Computed values

YAlO3 (space group Cm) was studied in HSE06@PBE, where its calculated lowest direct bandgap equals 4.147 eV. cubic PbTiO3 was studied in LDA+U, where its cell volume per atom equals 12 A^3/atom. When PbTiO3 (P4mm) is measured, the volume is 12.67 Å³/atom (158 K, diffraction).